{"compound": "Zn4CdS2Se3", "space_group": "#44", "system": "-1% isotropic strain within the (100) plane", "method": "r²SCAN", "volume per atom [A^3/atom]": 22}
{"compound": "NbSe2Cl2", "system": "sheet", "method": "GW (G₀W₀@r²SCAN)", "calculated band gap Eg [eV]": 3.0}
{"compound": "Mo-Ir compound MoIr3", "space_group": "#194", "system": "+3% uniaxial strain parallel to [1-100]", "method": "rVV10", "calculated band gap Eg [eV]": 0.0}
{"compound": "zinc-blende MoN", "method": "MS2", "N(E) within ~0.2 eV of EF [states/eV per atom]": 1.100, "⟨vF⟩ [10⁵ m/s]": 3.569, "ΔE relative to P63/mmc [meV/atom]": 462.5}
{"compound": "V-Nb-Cu compound V2NbCu3", "space_group": "#123", "method": "HSEsol", "volume per atom [A^3/atom]": 13}
{"compound": "Mg3Sn2S4Se", "space_group": "#160", "method": "PBEsol", "volume per atom [A^3/atom]": 26}
{"compound": "wurtzite AlAs", "space_group": "#186", "system": "+1% uniaxial strain parallel to [0001]", "method": "PBEsol+D3", "hole effective mass (harmonic mean over directions) [m_0]": 0.286, "strain energy Es [meV/atom]": 1.009, "uniaxial stress (+ tensile, − compressive) [GPa]": 1.399}
{"compound": "PbZrO3 (lead zirconium oxide)", "space_group": "#38", "system": "-0.75% uniaxial strain parallel to [001]", "method": "r²SCAN+SOC", "calculated band gap Eg [eV]": 2.8}
{"compound": "Sr2PbSnO", "space_group": "P4/mmm", "method": "MACE-MPA-0+D3(BJ) (machine-learned potential)", "formation energy from the elements [eV/atom]": -1.3}
{"compound": "SbNO", "space_group": "I212121", "system": "-4.5% uniaxial strain along [001], other dimensions held", "method": "PBEsol", "me* [m_0]": 0.40}
{"compound": "ZrGe2 (zirconium germanide)", "space_group": "#180", "method": "rSCAN", "volume per atom [A^3/atom]": 18, "experimental value": "ZrGe2 (Cmcm): volume = 17.78 Å³/atom (diffraction)"}
{"compound": "C8H26Al2N4", "space_group": "P-1", "method": "PET-OMat-S+D3(BJ) (machine-learned potential)", "volume per atom [A^3/atom]": 8}
{"compound": "BaYLiSe3 (barium yttrium lithium selenide)", "space_group": "#63", "method": "MACE-MPA-0 (machine-learned potential)", "remark": "without LO-TO splitting", "top zone-centre optical mode [cm-1]": 373}
{"compound": "Ag3Ti3Hf3Hg2Mg", "space_group": "#35", "method": "optPBE-vdW", "calculated band gap Eg [eV]": 0.0}
{"compound": "Ti-Ta-W compound Ti2TaW6", "space_group": "#12", "method": "r²SCAN", "volume per atom [A^3/atom]": 16}
{"compound": "Rh-Sn compound Rh7Sn3", "space_group": "#12", "system": "+3% uniaxial strain parallel to [010]", "method": "MACE-MPA-0 (machine-learned potential)", "volume per atom [A^3/atom]": 16}